C6H12O (Pc): theory against experiment

### Volume
| source | value | notes |
|---|---|---|
| lab | 7.78 Å³/atom | 2 K, diffraction |
| r2SCAN+rVV10 | 7.43 Å³/atom | calculated |